Calculated properties

We ran PBEsol on a sheet of NaNbCl6 (sodium hexachloroniobate) (+3% biaxial strain in its plane) (remark: without LO-TO splitting) and found that its top optical phonon is 407 cm⁻¹. We ran PBEsol on Cd2V2O7 (cadmium pyrovanadate) (Fd-3m, No. 227) (remark: without LO-TO splitting) and found that its top optical phonon is 814 cm⁻¹. When Cs2CuInBr6 (I4/mmm, No. 139) is calculated with MACE-MPA-0 (machine-learned potential) (remark: without LO-TO splitting), the top optical phonon is 255 cm⁻¹. We ran PBE on fluorite-type Al2Cu (Fm-3m) (remark: without LO-TO splitting) and found that its top optical phonon is 272 cm⁻¹. We ran PBE on Cu2InAlS4 (P-3m1) (remark: without LO-TO splitting) and found that its top optical phonon is 438 cm⁻¹. When ordered Cd0.5Zn0.5GeO3 (R3, No. 146) is calculated with MACE-MPA-0 (machine-learned potential) (remark: without LO-TO splitting), the top optical phonon is 648 cm⁻¹. When LiScS2 (R-3m, No. 166) (-1% biaxial strain in the (0001) plane) is calculated with PET-OMAD-S+D3(BJ) (machine-learned potential) (remark: without LO-TO splitting), the top optical phonon is 385 cm⁻¹. We ran PBE on α′-Ag3In (Pm-3m, No. 221) (+1% uniaxial strain along [001]) (remark: doubtful: the k-mesh, or the interpolation on it, may be too coarse; without LO-TO splitting) and found that its top optical phonon is 141 cm⁻¹. We ran LDA on MoSiC2 (P-4m2, No. 115) (remark: without LO-TO splitting) and found that its top optical phonon is 736 cm⁻¹. When B2 SiRu is calculated with r2SCAN (remark: without LO-TO splitting), the top optical phonon is 230 cm⁻¹. Measurements on In3P2Sb (alloy, F-43m) find a highest zone-centre phonon of 295 cm⁻¹ (film, room-temperature Raman scattering). We ran PBE+D3(BJ) on In3P2Sb (P3m1, No. 156) (remark: without LO-TO splitting) and found that its top optical phonon is 317 cm⁻¹. When ordered Cd0.5Zn0.5WO4 (P2, No. 3) is calculated with SevenNet-l3i5 (machine-learned potential) (remark: without LO-TO splitting), the top optical phonon is 830 cm⁻¹. We ran PET-MAD-S 1.6 (machine-learned potential) on Ti4AlSi3 (I4/mmm) (remark: without LO-TO splitting) and found that its top optical phonon is 403 cm⁻¹. When CuZn2O3 (P3m1, No. 156) is calculated with MACE-MPA-0 (machine-learned potential) (remark: without LO-TO splitting), the top optical phonon is 461 cm⁻¹. When HfAuAl (F-43m, No. 216) is calculated with PET-OMat-S (machine-learned potential) (remark: without LO-TO splitting), the top optical phonon is 246 cm⁻¹. We ran PBE on ordered Al0.75In0.25 (Pm-3m, No. 221) (+1.5% biaxial strain in the (111) plane, other dimensions held) (remark: without LO-TO splitting) and found that its top optical phonon is 222 cm⁻¹. In the lab, unstrained SiO2 (rutile (stishovite), P42/mnm) shows a highest zone-centre phonon of 967 cm⁻¹ (Raman scattering). When rutile-type silicon dioxide (+3% uniaxial strain along [100]) is calculated with PBEsol (remark: without LO-TO splitting), the top optical phonon is 905 cm⁻¹. When Fe2CoPt3Ni2 (Pmm2, No. 25) is calculated with MACE-MPA-0 (machine-learned potential) (remark: without LO-TO splitting), the top optical phonon is 244 cm⁻¹. We ran PET-MAD-S 1.6 (machine-learned potential) on Ta2NbWO8 (Imm2, No. 44) (remark: without LO-TO splitting) and found that its top optical phonon is 754 cm⁻¹. We ran PBE on VWC2 (Pmm2, No. 25) (remark: without LO-TO splitting) and found that its top optical phonon is 632 cm⁻¹. We ran PET-MAD-S 1.6+D3(BJ) (machine-learned potential) on ordered InTe0.25Se0.25S0.5 (P3m1, No. 156) (remark: without LO-TO splitting) and found that its top optical phonon is 270 cm⁻¹. When CsInS2 (I4/mcm, No. 140) is calculated with MACE-MPA-0 (machine-learned potential) (remark: without LO-TO splitting), the top optical phonon is 308 cm⁻¹. Experiment gives CaF2 (Fm-3m) a highest zone-centre phonon of 320 cm⁻¹ (fluorite, Raman spectroscopy). When fluorite calcium fluoride is calculated with PBE (remark: without LO-TO splitting), the top optical phonon is 307 cm⁻¹. Experimentally, unstrained SrTiO3 (cubic perovskite, Pm-3m) has a highest zone-centre phonon of 544 cm⁻¹ (single crystal, 300 K, infrared ellipsometry). When antiferrodistortive STO (+1.5% biaxial strain in the (001) plane, other dimensions held) is calculated with rigid-ion Morse (force field) (remark: doubtful: this method may have relaxed the cell to another structure than the given one; without LO-TO splitting), the top optical phonon is 669 cm⁻¹. When MoSnS4 (P-6m2, No. 187) is calculated with optB88-vdW (remark: without LO-TO splitting), the top optical phonon is 409 cm⁻¹. When ordered Sc0.8In0.2N (C2/m, No. 12) is calculated with PBE (remark: without LO-TO splitting), the top optical phonon is 581 cm⁻¹. When NaAsNBr (R3m, No. 160) is calculated with PET-MAD-S 1.6 (machine-learned potential) (remark: without LO-TO splitting), the top optical phonon is 447 cm⁻¹. We ran PET-MAD-S 1.6 (machine-learned potential) on TaNb2TiN4 (R3m, No. 160) (remark: without LO-TO splitting) and found that its top optical phonon is 577 cm⁻¹. When Ag3Bi2SbS6 (P-3m1) is calculated with SevenNet-l3i5 (machine-learned potential) (remark: without LO-TO splitting), the top optical phonon is 249 cm⁻¹. When ordered Ta0.5Nb0.5C (P-6m2, No. 187) is calculated with PBEsol (remark: without LO-TO splitting), the top optical phonon is 695 cm⁻¹. When BiScO3 (bismuth scandate) (P4mm, No. 99) (at 16 GPa) is calculated with MACE-MPA-0 (machine-learned potential) (remark: without LO-TO splitting), the top optical phonon is 692 cm⁻¹. When ordered Ge0.75Si0.25 (P-6m2, No. 187) is calculated with GFN1-xTB (tight binding) (remark: without LO-TO splitting), the top optical phonon is 369 cm⁻¹.